## tetragonal Fe2Pt3Ni2 (space group I4mm)
EAM (force field) results
remark: doubtful: it relaxed to a cell whose proportions differ from the given one's by over 8%
cell volume per atom: 12 Å^3/atom

## tetragonal ditantalum boride (Ta2B) (space group I4/mcm), +4.5% isotropic strain within the (001) plane
DFT-PBEsol results
cell volume per atom: 14 Å^3/atom
lab value: unstrained Ta2B (I4/mcm): volume 13.56 Å³/atom (diffraction)

## G-phase MnAl12, -0.75% isotropic strain within the (001) plane
rMS-RPBEl results
cell volume per atom: 16 Å^3/atom

## KCaClBr2 (space group Cmcm)
DFT-r2SCAN results
cell volume per atom: 31 Å^3/atom

## triclinic Mg3HgZn2S6 (space group P1), P1-type order, 50% pairs of dissimilar atoms
DFT-PBEsol results
cell volume per atom: 22 Å^3/atom

## IrCu6 (space group R-3m)
BEEF-vdW results
cell volume per atom: 13 Å^3/atom

## tetragonal MgZrPd2 (space group I-4m2)
DFT-r2SCAN results
cell volume per atom: 18 Å^3/atom

## Sr2OPo (space group P4/nmm)
PET-MAD-S 1.6 (machine-learned potential) results
cell volume per atom: 28 Å^3/atom

## trigonal Ba3Ta2CrO9 (space group P-3m1), -1% uniaxial strain parallel to [0001]
DFT-r2SCAN results
cell volume per atom: 13 Å^3/atom

## tetragonal ordered Ba0.5Sr0.5Cl2 (space group P4/mmm), +2.4% isotropic strain within the (110) plane
PET-OMat-S (machine-learned potential) results
cell volume per atom: 33 Å^3/atom

## monoclinic La2RhPdB2N2 (space group C2)
r2SCAN+D3(BJ)-ATM results
cell volume per atom: 14 Å^3/atom

## triclinic Ba4Hg2AsP3 (space group P1), Cm-type order, 44% pairs of dissimilar atoms
DFT-HSE06 results
cell volume per atom: 31 Å^3/atom

## tetragonal Zr2RuGe2 (space group P4/mbm), -1% uniaxial strain parallel to [110]
DFT-PBEsol results
cell volume per atom: 17 Å^3/atom

## tetragonal CoV2Si2 (space group P4/mbm)
DFT-PBEsol results
cell volume per atom: 12 Å^3/atom

## trigonal In5GaP3Sb3 (space group P3m1)
MACE-MPA-0 (machine-learned potential) results
cell volume per atom: 30 Å^3/atom

## cubic CaCoZn3 (space group Pm-3m), under 15 GPa pressure
DFT-r2SCAN results
cell volume per atom: 16 Å^3/atom

## Ag2Al2STe3 (space group P1)
DFT-r2SCAN results
cell volume per atom: 28 Å^3/atom

## tetragonal VFe2Ge (space group I4/mmm)
PET-OMat-S (machine-learned potential) results
cell volume per atom: 12 Å^3/atom

## tetragonal yttrium platinum borocarbide (YPt2B2C) (space group I4/mmm), +2% uniaxial strain parallel to [001]
DFT-HSE06 results
cell volume per atom: 13 Å^3/atom

## cubic MoMn3Se4 (space group P-43m)
DFT-PBEsol results
remark: doubtful
cell volume per atom: 21 Å^3/atom

## ZrHfSe2Te2 (space group P2/m), +1.5% uniaxial strain along [100]
vdW-DF3-opt1 results
cell volume per atom: 28 Å^3/atom

## orthorhombic RuCo2NiRh2Al6 (space group Pmm2)
r2SCAN+rVV10 results
cell volume per atom: 12 Å^3/atom

## monoclinic La2Au2CuPt3 (space group Cm), -1.2% isotropic strain within the (001) plane
PET-OMat-S (machine-learned potential) results
cell volume per atom: 21 Å^3/atom

## rhombohedral NiAg2Mn2O6 (space group R3), under 4 GPa pressure
DFT-PBEsol results
cell volume per atom: 11 Å^3/atom

## rhombohedral Y3O2 (space group R-3m)
OFR2 results
cell volume per atom: 18 Å^3/atom

## tetragonal ordered Hg0.2Mg0.8S (space group I-4)
DFT-PBEsol results
cell volume per atom: 23 Å^3/atom

## monoclinic Re2MoTe6 (space group C2/m)
vdW-DF2 results
cell volume per atom: 30 Å^3/atom

## tetragonal Pb4SnS3Se2 (space group I4/mmm), +1% uniaxial strain parallel to [110]
N12 results
cell volume per atom: 27 Å^3/atom

## orthorhombic MoTaS4 (space group Pmmn)
DFT (LDA) results
cell volume per atom: 17 Å^3/atom

## BeZn6Te7 (space group R3)
DFT-PBEsol results
cell volume per atom: 27 Å^3/atom

## NaHCl2 (space group Pnnm), +1.5% uniaxial strain along [010]
DFT-r2SCAN results
cell volume per atom: 21 Å^3/atom

## cubic NbRuCoGa (space group F-43m)
LAK results
cell volume per atom: 15 Å^3/atom